Calculated properties

TiAl$_{2}$ (space group #65), substitutional manganese on the aluminum site (site 1 of 3), 1/24 substitution by DFT-HSE06 (remark: doubtful) -> net μ$_{spin}$ per cell 3.315 Bohr magnetons
Fe$_{2}$PtNi (space group #166), (11-20) face, 7.8-Å-thick slab by DFT-HSE06 -> total magnetic moment per atom 1.88 μ_B/atom
Ga6PAs2Sb3 (space group Cm), neutral Sb vacancy (site 2 of 3), 36-atom cell, from the pure elements by DFT-PBEsol (remark: doubtful) -> energy of formation 2.35 eV
HgZn2S2Se (space group R3m) by DFT-r2SCAN -> cell parameter a 3.953 Å, unit-cell edge length c 29.98 Å
1T-titanium(IV) telluride, substitutional cobalt on the titanium site, 1/9 substitution by MACE-MPA-0 (machine-learned potential) (remark: doubtful: it includes the strain energy of another functional's geometry) -> ΔE$_{sub}$ 2.29 eV
MoO$_{2}$ (molybdenum(IV) oxide) (space group #225), substitutional phosphorus on the oxygen site, 1/32 substitution by DFT-PBEsol (remark: doubtful: the cell isn't fully relaxed) -> ΔE$_{sub}$ 6.17 eV
SnSe (space group P21/m) by M06-SX -> energy at which optical absorption first reaches 10 per micrometre 1.530 eV, optical reflectance for 589 nm light 55.96 %, real part of the complex refractive index at 589 nm 5.717, imaginary part of the refractive index at 589 nm 2.610, real part of the complex refractive index at 193 nm 0.935, imaginary part of the refractive index at 193 nm 2.362; vs experimental value: SnSe (Pnma): refractive index 3.8 (at 589 nm)
NbIr$_{8}$ (space group #139), (110) face, 11.6-Å-thick slab by DFT-HSE06 (remark: doubtful: it includes the strain energy of another functional's geometry) -> surface energy γ 3.17 J/m²
TlCdBr$_{3}$ (space group #62) by PET-OMAD-S (machine-learned potential) -> volume 29.1 Å^3/atom; vs experimental value: volume 29.86 Å³/atom (diffraction)
Rb$_{2}$CrCl$_{4}$ (dirubidium chromium tetrachloride) (space group #139) by r2SCAN-L -> total magnetic moment per atom 0.57 μ_B/atom
Nb2MoZn (space group P4/mmm) by DFT-r2SCAN -> volume 16.4 Å^3/atom
Y$_{2}$Zr$_{2}$O$_{7}$ (yttrium zirconate) (space group #12) by HSE12 -> calculated E$_{gap}$ 6.47 eV